Calculated properties

KWMoO6 (space group F-43m) was studied in PBE, where its mean atomic volume equals 13 Å3/atom.
Within r2SCAN+rVV10, GeH4 (space group C2/c) is found to have a mean atomic volume of 9 Å3/atom.
La2O2F (space group P4/nmm) was studied in r2SCAN+rVV10, where its mean atomic volume equals 20 Å3/atom.
AlNb3O6 (space group P6322) was studied in r2SCAN, where its mean atomic volume equals 11 Å3/atom.
CrVO4-type InPO4 was studied in r2SCAN, where its mean atomic volume equals 12 Å3/atom. Experiment gives it a volume of 11.75 Å³/atom (diffraction).
Within r2SCAN, Cu2Si4O9 (space group C2) is found to have a mean atomic volume of 15 Å3/atom.
Within r2SCAN, MgP4 (space group P41212) is found to have a mean atomic volume of 20 Å3/atom. When MgP4 (P21/c) is measured, the volume is 19.46 Å³/atom (diffraction).
Within r2SCAN+rVV10, LiMn3VN4 (space group P-43m) is found to have a mean atomic volume of 11 Å3/atom.
WReB (space group P-62m) (spin-unpolarized) was studied in PBE, where its mean atomic volume equals 12 Å3/atom.
Within r2SCAN+rVV10, RbCdAuS2 (space group Pcca) is found to have a mean atomic volume of 27 Å3/atom. In the lab, it shows a volume of 27.03 Å³/atom (diffraction).
Within r2SCAN+U, LiCr2F6 (space group C2/c) is found to have a mean atomic volume of 11 Å3/atom.
Within r2SCAN, RaOs2O6 (space group P-31m) is found to have a mean atomic volume of 16 Å3/atom.
Within r2SCAN+rVV10, CsHgSbSe3 (space group Cmc21) is found to have a mean atomic volume of 32 Å3/atom.
Mn2PSe (space group C2) was studied in r2SCAN+rVV10, where its mean atomic volume equals 22 Å3/atom.
Within r2SCAN+rVV10, SbAs3Se6 (space group P21) is found to have a mean atomic volume of 27 Å3/atom.
RbSrPS4 (space group P21) was studied in PBE, where its mean atomic volume equals 29 Å3/atom.
RbCaZrF7 (space group Cmcm) was studied in r2SCAN, where its mean atomic volume equals 16 Å3/atom.
CaCu3Co4O12 (space group Im-3) was studied in r2SCAN, where its mean atomic volume equals 9 Å3/atom.
Within r2SCAN+rVV10, LiMgAlAs2 (space group P-4m2) is found to have a mean atomic volume of 21 Å3/atom.
Mg3Zn2As2Te2 (space group P-4m2) was studied in r2SCANh, where its mean atomic volume equals 26 Å3/atom.
EuMn2Ge2 (space group I4/mmm) was studied in r2SCAN, where its mean atomic volume equals 19 Å3/atom.
Within r2SCAN, ThZr5Pt3 (space group Fmm2) is found to have a mean atomic volume of 21 Å3/atom.
Within r2SCAN, LiMgPdBi (space group F-43m) is found to have a mean atomic volume of 19 Å3/atom.
KLiSnTe2 (space group Pnma) was studied in r2SCAN+rVV10, where its mean atomic volume equals 33 Å3/atom.
Within r2SCAN+D4, YAc3Te6 (space group R-3c) is found to have a mean atomic volume of 36 Å3/atom.
Within r2SCAN, FeScO3 (space group P63cm) is found to have a mean atomic volume of 11 Å3/atom.
InGeTe (space group R-3m) was studied in r2SCAN+rVV10, where its mean atomic volume equals 31 Å3/atom.
Within r2SCAN+U, Li2AlMoO4 (space group P2/c) is found to have a mean atomic volume of 9 Å3/atom.
Within r2SCAN+U, Ba2MgUO6 (space group Fm-3m) is found to have a mean atomic volume of 15 Å3/atom.
Within PBE, FeRh3 (space group Pm-3m) is found to have a mean atomic volume of 14 Å3/atom.
Within r2SCAN+U, La2MnPdO6 (space group P21/c) is found to have a mean atomic volume of 13 Å3/atom.
W2MnRuP4 (space group Pc) was studied in r2SCAN, where its mean atomic volume equals 14 Å3/atom.